First-principles data

GeSi₁₃ (Cm), uniaxially strained by +0.8% along [010] / PET-OMAD-S (machine-learned potential) / cell volume per atom 20.3 Å³ per atom
NaC₉H₇O₇ (P-1), uniaxially strained by -1% along [001] / r2SCAN+D3(BJ) (remark: doubtful) / electron effective mass m* 7.89 m0
PtCoNi₂Si₈ (R-3m), pressurized to 6 GPa / r2SCAN / cell volume per atom 13.1 Å³ per atom
zirconium silicon telluride, two-dimensional crystal, uniaxial strain εxx = +1%, x ∥ shortest lattice vector / HSE03 / calculated E_gap 0.00 eV
Hf₃Zr₂N₄ (C2/m) / PBEsol / cell volume per atom 12.8 Å³ per atom
C₁₀H₉BrN₂O (P-1) / rVV10 / harmonic mean of the directional hole effective masses 3.248 m0 / G_VRH 5.54 GPa / Hill Young's modulus EH 14.74 GPa / isotropic Poisson ratio (VRH) 0.331
magnesium metagermanate (R3), ε_biax = -3.6% in the (0001) plane / HSE06 / cell volume per atom 9.0 Å³ per atom [lab value: unstrained MgGeO3 (C2/c): volume 10.88 Å³/atom (293 K, diffraction)]
NaAlSiS₄ (I-4) / HSE06 (remark: doubtful: two programs disagree under PBEsol) / electron effective mass m* 0.86 m0
TiV₂NbO₈ (P2/m), pressurized to 2.5 GPa / r2SCAN / lattice parameter along the a axis 4.573 Å / unit-cell edge length b 3.013 Å / cell parameter along the c axis 9.121 Å / crystallographic density Dx 4.898 g cm⁻³ / mean NN distance 1.932 Å / minimum distance from O to its nearest neighbors 1.872 Å
C₁₀H₁₀FeN₄O₁₀ (P-1), pressurized to 1.5 GPa / optB88-vdW / max. atomic spin moment ms 3.574 Bohr magnetons
YPtAlGe (Cmcm), ε_biax = -1.5% in the (001) plane / r2SCAN / density of states N(E) averaged over approximately EF ± 0.2 eV 0.452 states/eV per atom
MoRh₅ (Cmmm) / r2SCAN / bulk elastic modulus 283 GPa
Nb₂SSe₃ (P3m1) / r2SCAN-L (remark: doubtful: it includes the strain energy of another functional's geometry) / ΔHf -1.00 eV per atom
PtPdV₆Si₄ (Pm), keeping the PtPdNi₆Si₄ lattice / r2SCAN / mean NN distance 2.362 Å / mean first-shell distance ⟨R⟩ for the V site 2.587 Å
Nb₂Sn₃SSe₉ (P3m1) / PBEsol / density of states N(E) averaged over approximately EF ± 0.4 eV 0.303 states/eV per atom
RbGaHf₂O₆ (P4/mmm), +4.5% biaxial strain parallel to (110), zero out-of-plane strain / HSE06@PBE / calculated minimum direct energy gap 3.327 eV